When C6CoCs2LiN6 in Fm-3m is calculated with DFT (r2SCAN) (remark: has imaginary modes), the electronic contribution to the dielectric constant is 2.64, the RI is 1.62, the Δn is 0.000, the reflectivity below the band gap is 0.057, the electronic polarizability is 24.1 Å³ per formula unit and the wavenumber of the highest-lying longitudinal polar phonon is 2193 cm^-1.

When Cl9Cs3W2 in P63/mmc is calculated with hybrid DFT (HSE06), the electronic contribution to the dielectric constant is 3.12, the RI is 1.77, the Δn is 0.135, the reflectivity below the band gap is 0.077 and the electronic polarizability is 40.1 Å³ per formula unit.

When B2BaBe2O6 in Fddd is calculated with hybrid DFT (HSE06), the electronic contribution to the dielectric constant is 2.76, the RI is 1.66, the Δn is 0.075, the reflectivity below the band gap is 0.062 and the electronic polarizability is 10.6 Å³ per formula unit.

When Ag2O2Pd in Immm is calculated with hybrid DFT (HSE06), the electronic contribution to the dielectric constant is 7.61, the RI is 2.76, the Δn is 0.251, the reflectivity below the band gap is 0.219 and the electronic polarizability is 11.2 Å³ per formula unit.

When CrF6Hf in I4/mmm is calculated with r2SCAN+U and HSE06 (remark: has imaginary modes), the electronic contribution to the dielectric constant is 2.01, the ε_ion is 3.38, the RI is 1.42, the Δn is 0.001, the reflectivity below the band gap is 0.030 and the electronic polarizability is 8.30 Å³ per formula unit.

When Rb2NaRhF6 in Fm-3m is calculated with hybrid DFT (HSE06), the electronic contribution to the dielectric constant is 2.25, the RI is 1.50, the Δn is 0.000, the reflectivity below the band gap is 0.040 and the electronic polarizability is 10.7 Å³ per formula unit.

We ran r2SCAN and r2SCAN+rVV10 on K2NaBP2 in C2/m and found that its electronic contribution to the dielectric constant is 4.13, its ε_ion is 4.03, its RI is 2.03, its Δn is 0.296, its reflectivity below the band gap is 0.116 and its electronic polarizability is 19.4 Å³ per formula unit.

When β-CsBiS2 in P21/c is calculated with r2SCAN and r2SCAN+rVV10, the electronic contribution to the dielectric constant is 5.37, the ε_ion is 10.4, the RI is 2.32, the Δn is 0.400, the reflectivity below the band gap is 0.158 and the electronic polarizability is 18.8 Å³ per formula unit.

When Bi3O4Cl in C2/c is calculated with hybrid DFT (HSE06), the electronic contribution to the dielectric constant is 4.73, the RI is 2.18, the Δn is 0.053, the reflectivity below the band gap is 0.137 and the electronic polarizability is 20.2 Å³ per formula unit.

When Al2RuTi in F-43m is calculated with hybrid DFT (HSE06), the electronic contribution to the dielectric constant is 23.6, the RI is 4.86, the Δn is 0.000, the reflectivity below the band gap is 0.434 and the electronic polarizability is 12.1 Å³ per formula unit.

As measured, CsLiMoO4 (F-43m) has an electronic permittivity of 2.47 (from refractive indices by prism coupling, on a single crystal). When CsLiMoO4 in F-43m is calculated with DFT (r2SCAN) (remark: has imaginary modes), the electronic contribution to the dielectric constant is 2.46, the RI is 1.57, the Δn is 0.000, the reflectivity below the band gap is 0.049, the electronic polarizability is 11.7 Å³ per formula unit and the wavenumber of the highest-lying longitudinal polar phonon is 940 cm^-1.

We ran hybrid DFT (HSE06) on BiNSr3 in Pm-3m and found that its electronic contribution to the dielectric constant is 8.91, its RI is 2.99, its Δn is 0.000, its reflectivity below the band gap is 0.248 and its electronic polarizability is 24.3 Å³ per formula unit.

We ran hybrid DFT (HSE06) on CdNa2S4Sn in I-4 and found that its electronic contribution to the dielectric constant is 4.11, its RI is 2.03, its Δn is 0.012, its reflectivity below the band gap is 0.115 and its electronic polarizability is 25.1 Å³ per formula unit.

When BCLi in P63/mmc is calculated with DFT (r2SCAN), the electronic contribution to the dielectric constant is 10.1, the ε_ion is 5.03, the RI is 3.18, the Δn is 0.553, the reflectivity below the band gap is 0.272 and the electronic polarizability is 4.09 Å³ per formula unit.

We ran hybrid DFT (HSE06) on Ni2O8Pt3 in C2/m and found that its electronic contribution to the dielectric constant is 5.99, its RI is 2.45, its Δn is 0.416, its reflectivity below the band gap is 0.176 and its electronic polarizability is 21.9 Å³ per formula unit.

Experimentally, AlAs (zincblende, F-43m) has an electronic permittivity of 8.18 and a refractive index of 3.178 (300 K). When wurtzite AlAs is calculated with hybrid DFT (HSE06), the electronic contribution to the dielectric constant is 8.15, the RI is 2.85, the Δn is 0.057, the reflectivity below the band gap is 0.231 and the electronic polarizability is 7.70 Å³ per formula unit.

When SSe4Zn5 in R3m is calculated with hybrid DFT (HSE06), the electronic contribution to the dielectric constant is 5.84, the RI is 2.42, the Δn is 0.003, the reflectivity below the band gap is 0.172 and the electronic polarizability is 32.6 Å³ per formula unit.

When AsCaPSrZn in Cmc21 is calculated with DFT (r2SCAN), the electronic contribution to the dielectric constant is 8.68, the ε_ion is 7.64, the RI is 2.95, the Δn is 0.078, the reflectivity below the band gap is 0.243 and the electronic polarizability is 20.7 Å³ per formula unit.

We ran r2SCAN and PBEsol+U on Cu3Mo2O9 in P-1 and found that its electronic contribution to the dielectric constant is 4.68, its ε_ion is 3.43, its RI is 2.16, its Δn is 0.273, its reflectivity below the band gap is 0.135 and its electronic polarizability is 24.7 Å³ per formula unit.

In the lab, CsMnCl3 (R-3m) shows a refractive index of 1.7241 (I, at 579.1 nm, along c). When CsMnCl3 in R-3m is calculated with r2SCAN+U+rVV10 and HSE06, the electronic contribution to the dielectric constant is 2.96, the ε_ion is 4.39, the RI is 1.72, the Δn is 0.033, the reflectivity below the band gap is 0.070 and the electronic polarizability is 13.0 Å³ per formula unit.

When MoO5Sr2 in P1 is calculated with DFT (r2SCAN), the electronic contribution to the dielectric constant is 3.43, the ε_ion is 5.94, the RI is 1.85, the Δn is 0.070, the reflectivity below the band gap is 0.089 and the electronic polarizability is 14.1 Å³ per formula unit.

When H6K2Pt in Fm-3m is calculated with hybrid DFT (HSE06), the electronic contribution to the dielectric constant is 2.65, the RI is 1.63, the Δn is 0.000, the reflectivity below the band gap is 0.057 and the electronic polarizability is 11.3 Å³ per formula unit.

We ran hybrid DFT (HSE06) on Br3Np in Cmcm and found that its electronic contribution to the dielectric constant is 4.54, its RI is 2.13, its Δn is 0.358, its reflectivity below the band gap is 0.130 and its electronic polarizability is 15.4 Å³ per formula unit.

We ran r2SCAN and HSE06 on CaIrSiO6 in P-31c and found that its electronic contribution to the dielectric constant is 5.33, its ε_ion is 8.35, its RI is 2.31, its Δn is 0.590, its reflectivity below the band gap is 0.156 and its electronic polarizability is 14.9 Å³ per formula unit.

In the lab, F3MnRb (Pm-3m) shows an electronic permittivity of 2.1 (300 K, infrared reflectivity) and a refractive index of 1.478 (at 589 nm). We ran hybrid DFT (HSE06) on perovskite F3MnRb and found that its electronic contribution to the dielectric constant is 2.26, its RI is 1.50, its Δn is 0.000, its reflectivity below the band gap is 0.041 and its electronic polarizability is 5.40 Å³ per formula unit.

We ran hybrid DFT (HSE06) on H6IrNa2O6 in P-1 and found that its electronic contribution to the dielectric constant is 2.92, its RI is 1.71, its Δn is 0.104, its reflectivity below the band gap is 0.069 and its electronic polarizability is 12.4 Å³ per formula unit.

When B2FLaO4 in Pbca is calculated with DFT (r2SCAN), the electronic contribution to the dielectric constant is 2.95, the ε_ion is 7.09, the RI is 1.72, the Δn is 0.108, the reflectivity below the band gap is 0.070 and the electronic polarizability is 8.99 Å³ per formula unit.

As measured, O3Y2 (Ia-3) has an electronic permittivity of 3.64 and a refractive index of 1.872 (at 3000 nm). We ran hybrid DFT (HSE06) on Gd2S3-type O3Y2 in Pnma and found that its electronic contribution to the dielectric constant is 4.12, its RI is 2.03, its Δn is 0.053, its reflectivity below the band gap is 0.115 and its electronic polarizability is 7.79 Å³ per formula unit.

We ran r2SCAN and r2SCAN+rVV10 on CsErTe3Zn in Cmcm and found that its electronic contribution to the dielectric constant is 6.10, its ε_ion is 5.23, its RI is 2.47, its Δn is 0.412, its reflectivity below the band gap is 0.179 and its electronic polarizability is 31.6 Å³ per formula unit.

We ran r2SCAN and r2SCAN+rVV10 on Cd2MgTe4Zn in I-4 and found that its electronic contribution to the dielectric constant is 6.81, its ε_ion is 2.74, its RI is 2.61, its Δn is 0.016, its reflectivity below the band gap is 0.199 and its electronic polarizability is 41.0 Å³ per formula unit.

We ran hybrid DFT (HSE06) on AgO6TaTe in P-31c and found that its electronic contribution to the dielectric constant is 3.90, its RI is 1.98, its Δn is 0.280, its reflectivity below the band gap is 0.108 and its electronic polarizability is 14.5 Å³ per formula unit.

We ran r2SCAN+U and HSE06 on Bi2CrFeO6 in R3 and found that its electronic contribution to the dielectric constant is 6.28, its ε_ion is 38.1, its RI is 2.50, its Δn is 0.095, its reflectivity below the band gap is 0.184 and its electronic polarizability is 18.7 Å³ per formula unit.